DFT-PBEsol run on Rh4NiZn (C2/m), (100) surface, 13.0 Å film finished: D(E) averaged from about 0.2 eV below to about 0.2 eV above EF = 1.582 states/eV per atom
BLYP run on Ag6Cu5Al (Amm2, #38) finished: D(E) averaged from about 0.4 eV below to about 0.4 eV above EF = 0.304 states/eV per atom
SCAN+rVV10 run on Rb2KTcO4 (I-4, #82), (100) face, 12.7 Å thin film (remark: doubtful: it includes the strain energy of another functional's geometry) finished: surface energy σ = 0.33 J m-2
r²SCAN+D3(BJ) run on Ba2GeP2 (P21/c, #14), In_Ge, 1 out of 8 finished: total spin magnetic moment of the cell = 1 μB, largest single-site spin moment (m_max) = 0.083 μB
r²SCAN+rVV10 run on Fe7Ir (I4/mmm, #139), (100) face, 4.0 Å thin film finished: D(E) averaged from about 0.2 eV below to about 0.2 eV above EF = 1.014 states/eV per atom, spin polarization near EF = -66.81 %, largest single-site spin moment (m_max) = 3.098 μB
AM05 run on Ba2LuInSe5 (P21), neutral Lu-on-Ba antisite (site 2 of 2), 36-atom cell, from the pure elements (remark: doubtful: it includes the strain energy of another functional's geometry) finished: formation enthalpy = 2.19 eV
DFT (r2SCAN) run on Al8C3N4 (R-3m, #166), Li_Al (next to 1 C and 3 N), 1 out of 24 finished: D(E) averaged from about 0.4 eV below to about 0.4 eV above EF = 0.135 states/eV per atom
DFT-PBEsol run on CdZn6Te7 (R3m, #160) finished: shear modulus (VRH average) = 22.05 GPa, E_VRH = 57.46 GPa, elastic stiffness constant C11 = 82.09 GPa, elastic stiffness constant C12 = 33.17 GPa
r²SCAN+D4 run on CdZn2S3 (Imm2, #44), (100) face, 3.9 Å thin film finished: ionization energy = 6.26 eV
DFT-PBEsol run on Sc6S5 (C2/m, #12) finished: D(E) averaged from about 0.4 eV below to about 0.4 eV above EF = 0.483 states/eV per atom
hybrid DFT (HSE06) run on MgLaPd2Al (P4/nmm), (100) surface, 10.7 Å film finished: calculated band gap = 0.00 eV
rev-vdW-DF2 run on PtS2 (R-3m, #166) finished: mean atomic volume = 19.0 Å³ per atom; vs observed: PtS2 (P-3m1): volume = 18.26 Å³/atom (diffraction)
hybrid DFT (HSE06) run on ScZnIn (P-62m, #189), (10-10) face, 6.6 Å thin film finished: E_vac − EF = 3.85 eV
DFT-PBEsol run on La4P3Sb (Pmmm, #47), C_P (site 2 of 2), 1 out of 12 finished: D(E) averaged from about 0.4 eV below to about 0.4 eV above EF = 0.417 states/eV per atom
hybrid DFT (HSE06) run on ZrS (P4/nmm, #129), Cl_S, 1 out of 16 (remark: doubtful: it includes the strain energy of another functional's geometry) finished: ΔE_sub = 1.61 eV
DFT (r2SCAN) run on cubic NaO3Cl, (110) face, 9.3 Å thin film finished: E_vac − E_CBM = 1.10 eV
PET-OMat-S+D3(BJ) (machine-learned potential) run on In3BN4 (P-43m, #215), Si_B, 1 out of 8 finished: ΔE_sub = -2.40 eV
SevenNet-0 (machine-learned potential) run on Co2Ag3Cu (P3m1, #156) (remark: without LO-TO splitting) finished: highest Γ-point phonon frequency = 239 1/cm
DFT (r2SCAN) run on Fe4Rh5Cu (P4/mmm), (101) surface, 8.8 Å film finished: surface energy σ = 2.48 J m-2
hybrid DFT (HSE06) run on Hf5Zn (Cmmm, #65), (010) face, 19.4 Å thin film finished: E_vac − EF = 3.59 eV
DD-r²SCANH run on BeGePAs (I212121, #24) finished: calculated max. energy gap near EF = 1.459 eV, calculated gap between the highest occupied and lowest unoccupied levels = 1.459 eV
hybrid DFT (HSE06) run on InAlCl6, Se_Cl in a sheet, 1 out of 24 finished: length of lattice vector a = 6.276 Å, distance between the outermost atomic planes = 2.993 Å, average distance from the impurity site to the 2 nearest atoms = 2.585 Å, relative change in area per atom = 0.429 %
AM05 run on Ru2Al3 (I4/mmm), Mn substituting for Al (next to 6 Al and 8 Ru), 1 in 15 (remark: doubtful: it includes the strain energy of another functional's geometry) finished: ΔE_sub = 1.33 eV
DFT-PBEsol run on LaAg2Al2 (I4/mmm, #139), (100) face, 4.5 Å thin film finished: surface energy σ = 1.23 J m-2